DFT results

Ti₂ZnN in R3̄m
functional: DFT-PBEsol
bulk modulus K: 150 GPa

Ag₂Rh₃Zn in P4/mmm
functional: PET-OMat-S (machine-learned potential)
remark: without LO-TO splitting
top zone-centre optical mode: 225 cm-1

Rb2CdHgSb2 in P-6m2
functional: PET-MAD-S 1.6 (machine-learned potential)
elastic stiffness constant C44: 11.47 GPa
ν_VRH: 0.221
vL (polycrystal): 2.876 km/s
speed of sound (shear waves, polycrystal): 1.721 km/s
elastic Debye temperature θD: 170.3 K

SrAgSCl in P4/nmm
functional: DFT (r2SCAN)
volumetric mass density: 4.734 g/cc
⟨dNN⟩: 2.797 Å
lattice parameter a: 4.440 Å
lattice parameter c: 9.357 Å
average S-site bond length (4 nearest neighbors): 2.701 Å

Li₄CdN₂ in R3̄m
functional: DFT (r2SCAN)
average volume per atom: 11 A^3/atom

Cs4TlCl5 in I4, +2.4% uniaxial strain along [100], other dimensions held
functional: N12-SX
calculated band gap: 5.3 eV

YZnPO in R3̄m
functional: DFT (r2SCAN)
remark: without LO-TO splitting
top zone-centre optical mode: 468 cm-1

corundum vanadium(III) oxide in R3̄c, -3% (101̄0) biaxial strain
functional: DFT (r2SCAN)
remark: doubtful
average volume per atom: 10 A^3/atom
observed: unstrained V2O3 (R-3c): volume 9.88 Å³/atom (diffraction)

NaLi₂P in R3m
functional: DFT-PBEsol
volumetric mass density: 1.471 g/cc
⟨dNN⟩: 2.542 Å
lattice parameter a: 4.251 Å
lattice parameter c: 14.68 Å
average P-site bond length (10 nearest neighbors): 2.742 Å

SrNiAuCd in R3m
functional: TASK
calculated band gap: 0.0 eV

AgInGa in Ima2
functional: DFT-PBEsol
average volume per atom: 20 A^3/atom

Mo₂RuNi in Pmmm
functional: revTPSS
average volume per atom: 14 A^3/atom

SrAg2Y in Fm-3m
functional: DFT-PBEsol
remark: without LO-TO splitting
top zone-centre optical mode: 145 cm-1

VMoIrRh in Pmmm
functional: DFT (LDA)
DOS within ~0.2 eV of EF: 0.846 states/eV per atom
average vF: 5.134 10⁵ m/s

Ti3WC2As2 in P3m1
functional: PET-OMat-S (machine-learned potential)
bulk modulus K: 182 GPa

KLaTe₂ in R3m
functional: DFT-PBEsol
elastic stiffness constant C13: 15.47 GPa
elastic stiffness constant C33: 43.54 GPa
elastic stiffness constant C44: 12.76 GPa
ν_VRH: 0.277
vL (polycrystal): 3.071 km/s
speed of sound (shear waves, polycrystal): 1.706 km/s